Au1 Cu1 Zn4 [P4/mmm, #123]
functional: r2SCAN+rVV10
V/N: 14 Å^3/atom

Br1 S1 [Aea2, #41]
functional: HSE06+D3
V/N: 33 Å^3/atom
measured: volume = 30.02 Å³/atom (diffraction)

ordered Cd0.25Hg0.75Te [I-42m, #121], at a pressure of 3 GPa
functional: Stillinger-Weber (force field)
V/N: 32 Å^3/atom

Al1 Au1 Mo1 [I4mm, #107]
functional: rSCAN
V/N: 16 Å^3/atom

Au3 Cu1 [I4/mmm, #139]
functional: HSE06 hybrid DFT
V/N: 16 Å^3/atom
measured: Au3 Cu1 (Pm-3m): volume = 15.58 Å³/atom (diffraction)

Ge1 O2 [Pna2_1, #33]
functional: DFT-LDA
V/N: 15 Å^3/atom
measured: Ge1 O2 (P42/mnm): volume = 9.23 Å³/atom (diffraction)

Ni5 Sc1 [F-43m, #216]
functional: HSE06 hybrid DFT
V/N: 12 Å^3/atom
measured: Ni5 Sc1 (P6/mmm): volume = 12.34 Å³/atom (diffraction)

Ca4 Ge1 O8 Sr2 [I4/mmm, #139]
functional: r2SCAN meta-GGA
V/N: 15 Å^3/atom

ordered NbAs0.25P0.75 [C2, #5]
functional: HSE06 hybrid DFT
V/N: 16 Å^3/atom

Pd2 Pt1 Sc1 [P4/mmm, #123]
functional: DFT (PBEsol)
V/N: 15 Å^3/atom

Br2 Cl1 Cs4 F4 I1 [Amm2, #38]
functional: r2SCAN meta-GGA
V/N: 31 Å^3/atom

quartz-type AlAsO4
functional: PET-OMat-S (machine-learned potential)
V/N: 15 Å^3/atom
measured: volume = 13.66 Å³/atom (diffraction)

CaCu5-type SrPt5, biaxial ε_∥ = -1.2%, (10-10) plane
functional: DFT (PBEsol)
V/N: 18 Å^3/atom
measured: unstrained SrPt5 (P6/mmm): volume = 18.35 Å³/atom (diffraction)

Ag2 Ge1 S2 Se1 [Cmc2_1, #36]
functional: r2SCAN meta-GGA
V/N: 24 Å^3/atom

Ca1 La1 Pr1 Zn1 [I4/mmm, #139]
functional: DFT (PBEsol)
remark: doubtful
V/N: 31 Å^3/atom

BeCN2 [I-4m2], at 10 GPa
functional: HSE06 hybrid DFT
V/N: 9 Å^3/atom

Al1 B1 Ga1 P3 [P3m1, #156], at a pressure of 8 GPa
functional: MS1
V/N: 16 Å^3/atom

Au1 Bi1 Sr1 [I4_1md, #109]
functional: DFT (PBEsol)
V/N: 30 Å^3/atom
measured: Au1 Bi1 Sr1 (P63/mmc): volume = 28.80 Å³/atom (diffraction)

F5 Fr1 Sr2 [I4/mmm, #139]
functional: PET-MAD-S 1.6 (machine-learned potential)
V/N: 20 Å^3/atom

Al1 Ba2 Ge1 [R3m, #160]
functional: TM
V/N: 37 Å^3/atom

MgHfIrZn [F-43m]
functional: optB88-vdW
V/N: 17 Å^3/atom

Ga2 S1 Se2 [Imm2, #44]
functional: optB88-vdW
V/N: 24 Å^3/atom

Ge4 Pb1 Sn1 [Cm, #8]
functional: DFT (PBEsol)
V/N: 27 Å^3/atom

Ge1 Sc1 Zr1 [P4/nmm, #129]
functional: DFT-LDA
V/N: 20 Å^3/atom